First-principles data

At the DFT-PBEsol level, tetragonal ordered Ge0.25Si0.75 [P-4m2] shows an elastic constant C33 of 145.9 GPa, an elastic constant C44 of 71.59 GPa, a Poisson's ratio (Hill average) of 0.224, a Vickers hardness (empirical estimate) of 8.957 GPa, a longitudinal speed of sound in a polycrystal of 7.267 km/s and a transverse speed of sound in a polycrystal of 4.336 km/s.
At the PBE+D4 level, Se [P3121] shows an elastic constant C33 of 100.6 GPa, an elastic constant C44 of 40.57 GPa, a Poisson's ratio (Hill average) of 0.212, a longitudinal speed of sound in a polycrystal of 3.282 km/s, a transverse speed of sound in a polycrystal of 1.983 km/s and an elastic Debye temperature of 225.4 K. Experimentally, it has a C33 of 74.1 GPa (hexagonal, single crystal, 300 K), a C44 of 14.9 GPa (hexagonal, single crystal, 300 K), a Poisson's ratio of 0.27, a longitudinal speed of sound of 3350 m/s, or 3.35 km/s (293 K) and a Debye temperature of 152.5 K (compiled low-temperature limit). Experimentally, Se (amorphous) has a transverse speed of sound of 0.96 km/s (290 K).
According to PBE+D3(BJ), rhombohedral ordered In0.5Ga0.5Se [R3m] has an elastic constant C33 of 35.71 GPa and an elastic constant C44 of 10.48 GPa.
At the rVV10 level, hexagonal CrNbS4 [P-6m2] (remark: doubtful) shows an elastic constant C33 of 57.83 GPa, an elastic constant C44 of 7.95 GPa and a Poisson's ratio (Hill average) of 0.290.
According to DFT (LDA), alpha-quartz GeO2 has an elastic constant C33 of 128.4 GPa and an elastic constant C44 of 25.33 GPa. When GeO2 (P3221) is measured, the C33 is 118 GPa (single crystal, Brillouin scattering) and the C44 is 38.6 GPa (single crystal, Brillouin scattering).
At the DFT-PBEsol level, LiBrF6 [R-3] shows an elastic constant C33 of 60.41 GPa, an elastic constant C44 of 3.60 GPa and a Poisson's ratio (Hill average) of 0.270.
According to GFN1-xTB (tight binding), BN [P-6m2] has an elastic constant C33 of 9.90 GPa, an elastic constant C44 of 0.40 GPa and a Poisson's ratio (Hill average) of 0.240. When BN (cubic, F-43m) is measured, the Poisson's ratio is 0.15.
At the WC level, tetragonal ordered Mg0.5Hg0.5S [P-4m2] shows an elastic constant C33 of 60.90 GPa, an elastic constant C44 of 22.52 GPa, a Poisson's ratio (Hill average) of 0.378, a longitudinal speed of sound in a polycrystal of 3.968 km/s, a transverse speed of sound in a polycrystal of 1.760 km/s and an elastic Debye temperature of 203.8 K.